orthorhombic Al<sub>4</sub>P<sub>3</sub>As [I2<sub>1</sub>2<sub>1</sub>2<sub>1</sub>, orthorhombic] was studied in PBE, where its direction-averaged hole mass m<sub>h</sub> (harmonic mean) equals 0.320 m_0, its VRH shear modulus G equals 45.08 GPa, its modulus of elasticity (Hill average) equals 113.5 GPa and its maximum zone-centre vibrational frequency of the computational cell equals 446.1 cm-1.

Within MACE-MPA-0 (machine-learned potential), GeTe [Pnma] is found to have a volume per atom of 28 Å3/atom. Measurements on GeTe (Fm-3m) find a volume of 27.27 Å³/atom (diffraction).

hexagonal BN [P-6m2, hexagonal] was studied in rev-vdW-DF2, where its unit-cell edge length a equals 2.512 Å, its crystallographic density D<sub>x</sub> equals 2.312 g/cm³, its mean nearest-neighbor separation equals 1.450 Å and its average interlayer spacing equals 3.261 Å. Experiment gives it a = 2.504, c = 6.674 Å (α-BN, graphite type). Experiment gives BN (cubic (cBN), F-43m) a density of 3.43 g/cm³ (293 K).

trigonal Bi<sub>2</sub>SrO<sub>6</sub> (11-20) [P-31m, trigonal] (d<sub>slab</sub> = 8.4 Å) was studied in PBEsol, where its ionization energy equals 6.9 eV.

Within optB88-vdW, trigonal HfTi<sub>2</sub>CN<sub>2</sub> [P-3m1, trigonal] is found to have an electronic density of states near the Fermi level (within about 0.2 eV) of 0.327 states/eV per atom.

The (11-20) surface of HfZr [P-6m2] (7.9 Å film) was studied in AM05, where its work function φ equals 2.5 eV.

Within SCAN, the (11-20) surface of C2Si [P3m1] (8.8 Å film) (remark: doubtful: it includes the strain energy of another functional's geometry) is found to have a surface energy γ of 2.3 J/m2.

The point defect N<sub>O</sub> (next to 3 Ca and 3 Sr) in trigonal CaSr<sub>2</sub>O<sub>3</sub> [P-3m1, trigonal] (biaxially strained by -2.4% in the (0001) plane ({111} in cubic notation), 16.7% replaced by nitrogen) was studied in PBE0, where its computed largest spacing between adjacent energy levels near the Fermi level equals 1.377 eV, its computed HOMO-LUMO energy gap ΔE<sub>HL</sub> equals 0.000 eV, its total spin magnetic moment of the cell equals 1 μ_B and its maximum local spin moment equals 0.702 μ_B.

Within PBEsol, CsRbLiInCl6 [F-43m] is found to have a VRH shear modulus G of 13.30 GPa, a modulus of elasticity (Hill average) of 33.77 GPa, a maximum zone-centre vibrational frequency of the computational cell of 284.1 cm-1, a Poisson's ratio from the Hill-averaged bulk and shear moduli of 0.269, an isotropic aggregate V<sub>P</sub> of 3.468 km s⁻¹ and a transverse wave speed c<sub>T</sub> in a polycrystalline solid of 1.949 km s⁻¹.

Within HSE03, monoclinic CrCl<sub>3</sub> is found to have a maximum local spin moment of 3.005 μ_B. In experiments on CrCl3 (hexagonal), the ordered moment is 2.7 μB (for Cr, neutron diffraction).

TiTaSi2 [Immm] (under +1% of biaxial strain in the (010) plane (on the ordered crystal's own axes)) was studied in PBEsol, where its electronic density of states near the Fermi level (within about 0.4 eV) equals 0.519 states/eV per atom.

Within PBEsol, trigonal Nb<sub>3</sub>Ba<sub>2</sub>KO<sub>9</sub> [P-3m1, trigonal] is found to have a unit-cell edge length a of 5.718 Å and a c of 7.008 Å.

The point defect Ti<sub>Ga</sub> (q = 0) in hexagonal AlGaTi<sub>4</sub>C<sub>2</sub> [P-6m2, hexagonal] (32-atom cell, chemical potentials of the pure elements) was studied in PET-OMAD-S (machine-learned potential), where its E<sub>f</sub> equals 1.3 eV.

Within HSE06, the point defect V<sub>Pb</sub> (q = 0) in a sheet of PbGeS<sub>3</sub> (simulation box of 20 atoms) (remark: doubtful) is found to have a computed largest spacing between adjacent energy levels near the Fermi level of 1.693 eV.

Within optB88-vdW, the (11-20) surface of Ga2NP [R3m] (3.5 Å film) is found to have a computed min. direct gap of 2.500 eV.

A freestanding sheet of trigonal HfSSe [P3m1, trigonal] (N = 2 layers) was studied in LDA, where its conduction-band effective mass equals 0.35 m_0.

A neutral Ag vacancy in AgCu2Al3 [P2/m] (36-atom cell) was studied in PBEsol, where its average outward breathing displacement of the defect's nearest neighbours equals -0.047 Å and its maximum atomic displacement in the host lattice equals 0.110 Å.

Within optB88-vdW, the (010) surface of monoclinic HfO2 [P21/c] (7.7 Å film) is found to have an ionization energy of 3.9 eV.

monoclinic V<sub>2</sub>CoSe<sub>4</sub> (010) [C2/m, monoclinic] (d<sub>slab</sub> = 8.3 Å) was studied in PBEsol, where its work function φ equals 4.9 eV.

trigonal PtK<sub>2</sub>C<sub>2</sub> (11-20) [P-3m1, trigonal] (d<sub>slab</sub> = 7.6 Å) was studied in HSE06@PBE, where its computed min. direct gap equals 1.197 eV.

Mg3P2O8 [R-3m] was studied in MACE-MPA-0 (machine-learned potential) (remark: doubtful: the cell is unstable against strain in DFT), where its elastic tensor component C<sub>11</sub> equals 218.9 GPa, its elastic tensor component C<sub>12</sub> equals 86.66 GPa, its elastic tensor component C<sub>13</sub> equals 81.17 GPa, its elastic tensor component C<sub>33</sub> equals 332.1 GPa and its elastic tensor component C<sub>44</sub> equals -74.86 GPa.

monoclinic InAlSc<sub>4</sub>N<sub>6</sub> (010) [C2/m, monoclinic] (d<sub>slab</sub> = 9.4 Å) was studied in PBE (remark: doubtful: it includes the strain energy of another functional's geometry), where its surface energy γ equals 2.4 J/m2.

Within r2SCAN, orthorhombic NiTh (100) [Pnma, orthorhombic] (d<sub>slab</sub> = 20.8 Å) is found to have a surface energy γ of 1.5 J/m2.

Within LDA, A-type Y<sub>2</sub>O<sub>3</sub> (0001) [P-3m1, trigonal] (d<sub>slab</sub> = 17.7 Å) is found to have a surface energy γ of 1.1 J/m2. Experiment gives Y2O3 (cubic, Ia-3) a mean surface energy of 1.66 J/m² (surface enthalpy).